Computed values

- MnSn15Te16 (Im-3m), (2 1 1) facet: r²SCAN+rVV10 specific surface energy 0.42 J/m^2
- Al5Ge (Cmmm), H_i: DFT-r2SCAN (remark: sensitive to the k-mesh) E_b of one added H atom -0.78 eV
- Ba2GeSe4 (P2_1/m): r²SCAN+rVV10 atomic volume 30.7 A^3/atom; vs measured: volume 30.72 Å³/atom (diffraction)
- AlPtY (Pnma), (1 1 2) facet: DFT-r2SCAN specific surface energy 1.47 J/m^2
- NaBS2 (R-3c), (01-12) surface: DFT-r2SCAN specific surface energy 0.19 J/m^2
- B2Pd13 (P-1), (1 0 3) facet: RPBE specific surface energy 1.18 J/m^2
- Al3C3Dy (P6_3/mmc): DFT-r2SCAN formation energy per atom -0.44 eV atom⁻¹
- HfLaO4Tl (P4/nmm): DFT-HSE06 calculated band-gap energy 3.02 eV
- NbGe2 (P6222): DFT-r2SCAN atomic volume 16.2 A^3/atom
- columbite calcium metaniobate, ion: O, by: vacancy, directions: 1: a learned potential (on structures that it relaxed and DFT didn't) ML-potential V_O hopping barrier E_mig for the easiest percolating pathway 0.87 eV
- B2CaHfO6 (R-3): DFT-r2SCAN r2SCAN-calculated ε_inf 3.20
- IrN40Si29 (P1), (0 0 1) facet: DFT-r2SCAN specific surface energy 2.35 J/m^2